Calculated properties

Crystal & Space group & System & Functional & Remark & Volume [Å3/atom] & lab value \\
\hline
orthorhombic WMo$_{3}$Te$_{8}$ & Pmm2 & - & rev-vdW-DF2 & - & 25 & - \\
hexagonal Mo$_{2}$NbN$_{3}$ & P$\bar{6}$ & uniaxial [0001] strain of -0.75% & MACE-MPA-0 (machine-learned potential) & - & 11 & - \\
monoclinic Sc$_{2}$AlGaN$_{4}$ & Cm & - & r2SCAN+D3(BJ)-ATM & - & 10 & - \\
tetragonal NbN & I4$_{1}$md & biaxial ε$_{∥}$ = -0.75%, (001) plane & PET-OMAD-S (machine-learned potential) & - & 11 & unstrained NbN (Fm-3m): volume 10.57 Å³/atom (diffraction) \\
monoclinic Mo$_{2}$SSe$_{2}$Te & P2$_{1}$/m & biaxial ε$_{∥}$ = +1.2%, (001) plane & r2SCAN+D3(BJ) & - & 22 & - \\
orthorhombic HfTa$_{2}$C$_{3}$ & Cmcm & - & DFT (PBEsol) & - & 11 & - \\
Fe2PdPtNi4 & Pmm2 & - & DFT (PBEsol) & - & 12 & - \\
VMo4Si10 & I4/mmm & at 5 GPa & PET-OMAD-S (machine-learned potential) & - & 13 & - \\
trigonal MgCdZnO$_{3}$ & P$\bar{3}$m1 & P$\bar{3}$m1 ordering, 0% unlike pairs & DFT (PBEsol) & - & 11 & - \\
monoclinic CdHg$_{2}$Zn$_{5}$S$_{8}$ & Pm & - & Stillinger-Weber (force field) & - & 22 & - \\
hexagonal LaRhIn & P$\bar{6}$2m & - & PET-MAD-S 1.6 (machine-learned potential) & - & 23 & - \\
monoclinic Ti$_{5}$NbN$_{6}$ & C2/m & biaxial ε$_{∥}$ = +1.5%, (001) plane & CHGNet 0.3.0 (machine-learned potential) & - & 10 & - \\
monoclinic TiSiO$_{4}$ & P2/c & P = 8 GPa & rigid-ion Morse (force field) & - & 10 & - \\
4H-Ge & P6$_{3}$/mmc & biaxial ε$_{∥}$ = +1.5%, (10$\bar{1}$0) plane & DFT (PBEsol) & - & 24 & unstrained Ge (Fd-3m): volume 22.63 Å³/atom (298 K, diffraction) \\
trigonal AgIr$_{3}$Ni$_{2}$ & P3m1 & - & r2SCAN meta-GGA & - & 14 & - \\
monoclinic In$_{6}$P$_{4}$SbAs & Cm & - & r2SCAN meta-GGA & - & 28 & - \\
CaCdF4 & R-3m & +0.75% biaxial strain in the (10-10) plane & DFT (PBE) & - & 14 & - \\
rhombohedral CdZrO$_{3}$ & R3c & uniaxial [1$\bar{1}$00] strain of -3% & DFT (PBEsol) & - & 13 & - \\
monoclinic In$_{3}$BSb$_{4}$ & Pm & - & DFT (PBE) & - & 31 & - \\
AlSb & - & - & PBE+D3(BJ) & - & 29 & volume 28.86 Å³/atom (diffraction) \\
cubic Ba$_{4}$Bi$_{3}$ & I$\bar{4}$3d & - & SevenNet-0 (machine-learned potential) & - & 45 & volume 41.94 Å³/atom (diffraction) \\
orthorhombic ZrTi$_{3}$V$_{2}$N$_{6}$ & Pmm2 & biaxial ε$_{∥}$ = -1.6%, (001) plane & DFT (PBEsol) & - & 9 & - \\
PbZnSeTe & Fmmm & at 6 GPa & PET-OMat-S (machine-learned potential) & - & 24 & - \\
Cd8SSeTe6 & Pmm2 & -0.5% (100) biaxial strain & PET-OMAD-S (machine-learned potential) & - & 32 & - \\
monoclinic AlIn$_{5}$As$_{6}$ & Cm & uniaxial [010] strain of -1% & DFT (PBEsol) & - & 27 & - \\
tetragonal Mn$_{3}$Co$_{3}$Sn$_{2}$ & P4mm & uniaxial [100] strain of +0.75% & DFT (PBEsol) & not the ground state & 13 & - \\
orthorhombic Fe$_{3}$C & Pnma & - & DFT (PBEsol) & - & 9 & volume 9.66 Å³/atom (60 K, diffraction) \\
monoclinic SnCO$_{4}$ & Cc & - & DFT (PBE) & - & 13 & - \\
rhombohedral GaAlSb$_{2}$ & R3m & - & PET-OMat-S (machine-learned potential) & - & 30 & - \\
In2Al5AsSb4P2 & Cm & - & DFT (PBEsol) & - & 27 & - \\
CaGe2 & P-3m1 & - & DFT (PBE) & - & 24 & - \\
FeRu & Fd-3m & - & DFT (PBEsol) & not the ground state & 12 & - \\